First-principles data

* AlYN2 [P-6m2, No. 187]: PET-OMat-S (machine-learned potential) bulk elastic modulus 139 GPa
* SiC [R-3m]: optB88-vdW bulk elastic modulus 189 GPa; vs measured: SiC (phase not stated): bulk modulus 220 GPa (approximate)
* V2SrLi2O7 [Cmcm, No. 63]: PBE+U V/N 10.7 Å3/atom
* In4Au [C2/m, No. 12]: SCAN V/N 24.3 Å3/atom
* SnGe4S2Se3 [R3m, No. 160], -1% biaxial strain in the (10-10) plane: DFT (PBE) V/N 23.5 Å3/atom
* ScGe2TaO8 [I-4, No. 82]: DFT (PBE) formation energy -2.36 eV/atom
* HfZrSe4 [Pc], +2% biaxial strain in the (010) plane: DFT (PBEsol) computed Eg 0.74 eV
* NbW3S8 [Pmm2], +3.6% biaxial strain in the (010) plane, other dimensions held: DFT-LDA electronic DOS in a window of about ±0.4 eV centered on the Fermi energy 0.215 states/eV per atom
* AgSbS2 [R3m, No. 160]: r2SCAN meta-GGA (remark: without LO-TO splitting) highest-frequency Γ mode without LO–TO splitting 316 cm^-1
* ZnCd3S4 [P-43m, No. 215]: DFT (PBEsol) (remark: without LO-TO splitting) highest-frequency Γ mode without LO–TO splitting 298 cm^-1
* MgZnO2 [P-4m2], +1.8% shear strain between [110] and [001]: PET-OMat-S (machine-learned potential) lowest zone-center optical phonon frequency (negative if imaginary) 110.3 cm^-1
* ZnBe3S2Te2 [R3m, No. 160]: B3LYP computed Eg 2.97 eV
* Co2NiGe6 [P-3m1], at 9 GPa: DFT (PBEsol) electronic DOS in a window of about ±0.2 eV centered on the Fermi energy 0.259 states/eV per atom
* γ′-Co4N, +3.38% shear strain between [001] and [110]: DFT (PBE) computed Eg 0.00 eV
* zinc blende CdS: DFT (PBEsol) (remark: doubtful) static εr 10.0; vs measured: CdS (wurtzite, P63mc): static permittivity 8.7 (298 K, clamped)
* W2Ta5C7 [R-3m, No. 166], +2% uniaxial strain along [1-100]: r2SCAN meta-GGA lattice constant c 53.43 Å, crystallographic density Dx 14.63 g/cc, mean nearest-neighbour (NN) spacing 2.205 Å, shortest bond length from C to its first coordination sphere 2.162 Å, maximum first-shell C–neighbour separation r_max 2.278 Å, average strain perpendicular to the loading direction -0.540 %
* HfTiW2N4O4 [Cm]: DFT (PBE) computed minimum direct energy gap 1.478 eV
* HfAlC2 [R-3m]: optB88-vdW formation energy -0.26 eV/atom
* SnSe, 2D sheet, on the lattice of PbSe: DFT (PBE) mean nearest-neighbour (NN) spacing 2.697 Å, thickness between the outermost atoms 2.714 Å, mean Sn-site bond distance (CN = 5) 3.030 Å
* WMo2TaAs6 [Cm, No. 8], +1.5% uniaxial strain along [010]: DFT (PBEsol) V/N 17.4 Å3/atom
* Co3Mn3AsP2 [P-62m, No. 189]: DFT (PBE) net magnetic moment μ 1.03 Bohr magnetons per atom
* Zn2Ni4Na2O7 [P42nm, No. 102]: r2SCAN meta-GGA largest single-site spin moment (m_max) 1.560 μB
* MgSiO3 ilmenite: PET-OMat-S (machine-learned potential) V/N 9.1 Å3/atom; vs measured: volume 8.75 Å³/atom (diffraction)
* Al2NiRu [P4/mmm, No. 123], -2% biaxial strain in the (001) plane: DFT (PBEsol) lowest zone-center optical phonon frequency (negative if imaginary) 176.9 cm^-1